DFT results

CsSbF6 (space group Fm-3m)
functional: PBEsol+D3(BJ)
computed direct band gap: 5.702 eV

Mo₃Sb (space group Pm3̄n, cubic)
functional: PBEsol
enthalpy of formation: 0.07 eV atom⁻¹

LaInS2 (space group R-3m)
functional: PBEsol
mean atomic volume: 27.6 Å^3/atom

Cs2CaI2Cl2 (space group I4/mmm)
functional: LDA
computed bandgap: 3.70 eV

PbCdSSe (space group C2/m, monoclinic)
functional: PBEsol
compression modulus: 64 GPa

CsKTe (space group R3̄m, rhombohedral)
functional: PBEsol
C33: 20.35 GPa
C44: 5.80 GPa
ν_VRH: 0.307
longitudinal sound velocity v_l (polycrystalline): 2.411 km/s
v_t (polycrystal): 1.273 km/s
Debye temperature Θ_D from the average sound velocity: 114.8 K

CsKWO₂F₄ (space group Cm, monoclinic)
functional: HSE06
remark: doubtful: it includes the strain energy of another functional's geometry
mixing enthalpy with respect to C2/m Cs₂WO₂F₄ and C2/m K₂WO₂F₄: 6.536 meV atom⁻¹

ZnGeN₂ (space group P6₃/mmc, hexagonal)
functional: PBEsol
mass density: 5.299 g/cm^3
average nearest-neighbor distance: 1.827 Å
lattice constant a: 3.323 Å
unit-cell edge length c: 10.88 Å
mean bond length between the Zn site and its 6 nearest neighbours: 2.167 Å

CaLa2Hg3 (space group P4/mmm)
functional: SevenNet-0 (machine-learned potential)
remark: without LO-TO splitting
highest-frequency Γ mode without LO–TO splitting: 141 cm⁻¹

rutile VO2 (space group P42/mnm), +2% uniaxial strain along [110]
functional: HSE06
mean atomic volume: 9.9 Å^3/atom
expt.: unstrained VO2 (P42/mnm): volume = 9.77 Å³/atom (diffraction)

Cs₂TeS₂ (space group Cmc2₁, orthorhombic)
functional: MS2
computed bandgap: 1.65 eV

W₂TiSiC₄ (space group P3m1, trigonal), (0001) in-plane biaxial strain of +2%
functional: HISS
mean atomic volume: 12.2 Å^3/atom

Mo₂Ga₂C (space group P6₃/mmc, hexagonal)
functional: PET-OMAD-S (machine-learned potential)
enthalpy of formation: -0.19 eV atom⁻¹

NaDyS₂ (space group R3̄m, rhombohedral), (112̄0) in-plane biaxial strain of +1%
functional: MACE-MPA-0 (machine-learned potential)
mean atomic volume: 23.6 Å^3/atom

α-As₂Te₃ (space group C2/m, monoclinic), -4.5% axial strain in the [001] direction
functional: SCAN+rVV10
computed bandgap: 0.35 eV
expt.: unstrained As2Te3 (monoclinic, C2/m): band gap = 1.0 eV (0 K)

InAl₂N₃ (space group Imm2, orthorhombic)
functional: HSE06+BSE
refractive index n at 589 nm with electron-hole interaction: 2.374